Simulation summary

Crystal & Symmetry & Theory & Mean atomic volume [Å³/atom] & expt. \\
\hline
SrTiO3 & P4mm & PBEsol & 11.8 & SrTiO3 (Pm-3m): volume 11.91 Å³/atom (diffraction) \\